Calculated properties

crystal  space group  functional  mean atomic volume [Å3/atom]  experiment
Li5BiO  Cmcm  r2SCAN  16.3  -
NbFeSb  F-43m  r2SCAN  17.3  -
ReCoCu2AuGe  P3m1  r2SCAN  13.7  -
ZnMnGeO4  Pnma  r²SCAN+U+rVV10  11.6  -
Fe2CoBe  F-43m  r2SCAN  10.4  -
thorium(IV) carbide  P3m1  r2SCAN  19.3  ThC (Fm-3m): volume = 24.46 Å³/atom (diffraction)
Sc2SnO4  P2_1/c  r²SCAN+rVV10  14.2  -
Ta5C3  P2/m  r2SCAN  13.2  -